Computed values

Formula; Space group; System; lab value; Method; Result
orthorhombic Li₂AgAuZrS₄; I222, #23; -; -; DFT (PBEsol); calculated smallest direct gap 1.854 eV
orthorhombic CaZn₃O₄; Amm2, #38; -; -; r2SCAN+D3(BJ); calculated smallest direct gap 1.642 eV
orthorhombic CdMg₄S₂Se₃; Imm2, #44; -; -; HSE12s+SOC; calculated smallest direct gap 3.013 eV
triclinic SbP₃O₄F₄; P1, #1; in the unit cell of SbAs₃O₄F₄; -; rev-vdW-DF2; calculated smallest direct gap 3.297 eV
wurtzite magnesium telluride; P6₃mc, #186; -; band gap = 3.49 eV (β, wurtzite, direct); WC; calculated smallest direct gap 2.394 eV
tetragonal B₄CO₄; I4̄, #82; pressure: 2.5 GPa; -; HLE17; calculated smallest direct gap 7.048 eV
rhombohedral InAl₃PSb₃; R3m, #160; -; -; DD-r2SCANH+SOC; calculated smallest direct gap 0.904 eV
monoclinic Na₅HBr₃F; Cm, #8; -; -; hybrid DFT (HSE06); calculated smallest direct gap 5.443 eV
double perovskite K₂LiAlH₆; -; pressure: 3 GPa; -; DFT (LDA); calculated smallest direct gap 3.268 eV
rhombohedral MgCN₂ (magnesium carbodiimide); R3̄m, #166; pressure: 8 GPa; -; HSE06@PBE; calculated smallest direct gap 6.106 eV
monoclinic AlSiTe₃; C2/m, #12; +0.5% biaxial strain parallel to (001); -; evGW@r2SCAN; calculated smallest direct gap 2.070 eV
MgHg2Zn2Se5; I-4m2; -; -; HISS; calculated smallest direct gap 1.487 eV
orthorhombic CaV₂O₅; Pmmn, #59; -; -; hybrid DFT (HSE06); "calculated smallest direct gap 3.262 eV; largest spin moment on one atom 0.997 μB"
K2TeO4; I4/mmm; -; -; hybrid DFT (HSE06); calculated smallest direct gap 3.752 eV
2H-ScCuO2; P63/mmc; +1.12% shear strain between [0001] and [11-20]; unstrained ScCuO2 (3-layer polytype, R-3m): optical gap = 3.88 eV (powder, UV-vis absorption spectra); mBJ; calculated smallest direct gap 2.463 eV
orthorhombic SnSi₃; Imm2, #44; -; -; mBEEF; calculated smallest direct gap 0.668 eV